Formula; Symmetry; System; Functional; Remark; Result; experiment
BaSrTi₂O₆; Amm2, no. 38; N incorporated on the O sublattice (site 2 of 4), 16.7% N; r2SCAN; -; "total magnetization of the cell 1 Bohr magnetons; largest single-site spin moment (m_max) 0.643 Bohr magnetons"; -
AuGaAl; I4̄m2, no. 119; Si incorporated on the Ga sublattice, under +4.5% of biaxial strain in the (001) plane, 1 in 8; LDA; -; density of electronic states g(E) within roughly 0.4 eV on either side of the Fermi level 0.293 states/eV per atom; -
Sc3InGa2N6; P2/m; -; PET-MAD-S 1.6 (machine-learned potential); -; average volume per atom 10.9 Å3/atom; -
ordered W₀.₅Mo₀.₅S₂; P6̄m2, no. 187; -; GFN1-xTB (tight binding); doubtful: it relaxed to a cell whose proportions differ from the given one's by over 8%; "calculated max. energy gap near EF 0.934 eV; calculated energy gap between occupied and unoccupied states 0.934 eV"; W0.5Mo0.5S2 (alloy, P63/mmc): band gap 1.4 eV (photoluminescence at ambient conditions)
AlBAs₂; R3m, no. 160; C incorporated on the As sublattice (next to 1 B), 1 in 14; LDA; doubtful; substitution energy E_sub -0.08 eV; -
ScGaN2; P3m1; (11-20) surface, 10.2 Å film; HSE06; -; E_vac − E_VBM 4.99 eV; -
spinel ZnIn₂O₄; -; neutral In vacancy, 28-atom cell; r2SCAN; -; "total magnetization of the cell 3 Bohr magnetons; largest single-site spin moment (m_max) 0.419 Bohr magnetons"; -
(112̄0)-oriented ordered Mg₀.₂₅Zn₀.₇₅O surface; P3m1, no. 156; 6.4 Å film; LDA; -; E_vac − E_VBM 6.13 eV; -